RuMg<sub>3</sub>C<sub>4</sub> in Immm was studied in MACE-MPA-0 (machine-learned potential), where its atomic volume equals 11.3 Å³ per atom.

Ti<sub>3</sub>GeO<sub>8</sub> in Pm was studied in GGA-PBEsol, where its atomic volume equals 16.0 Å³ per atom.

Within DFT-LDA, FeVSb in F-43m is found to have an atomic volume of 15.2 Å³ per atom.

PbSi<sub>4</sub>CGe<sub>4</sub> in Imm2 was studied in GGA-PBE, where its atomic volume equals 21.2 Å³ per atom.

ordered RuGe<sub>0.75</sub>Sn<sub>0.25</sub> in R3 (+1.6% biaxial strain in the (0001) plane) was studied in MACE-MPA-0 (machine-learned potential), where its atomic volume equals 15.7 Å³ per atom.

Ti3Co3Ge2Si in P-6 was studied in PET-OMat-S (machine-learned potential), where its atomic volume equals 13.5 Å³ per atom.

Within PBE+D3, GaAlSb2 in P-4m2 is found to have an atomic volume of 29.7 Å³ per atom.

Within GGA-PBE, Al<sub>2</sub>In<sub>3</sub>As<sub>2</sub>Sb<sub>3</sub> in Imm2 is found to have an atomic volume of 31.1 Å³ per atom.

Within r2SCAN+rVV10, Sn<sub>3</sub>HfS<sub>7</sub>Se in Pm (+2% uniaxial strain along [100]) is found to have an atomic volume of 23.6 Å³ per atom.

Within PBEsol+D3(BJ), orthorhombic NaH<sub>2</sub>N is found to have an atomic volume of 10.0 Å³ per atom. When it is measured, the volume is 11.79 Å³/atom (diffraction).

Within GGA-PBEsol, Al<sub>4</sub>InP<sub>2</sub>As<sub>3</sub> in R3m is found to have an atomic volume of 22.9 Å³ per atom.

Within GGA-PBEsol, CdNiMn<sub>2</sub>Sb<sub>2</sub> in R3m is found to have an atomic volume of 20.0 Å³ per atom.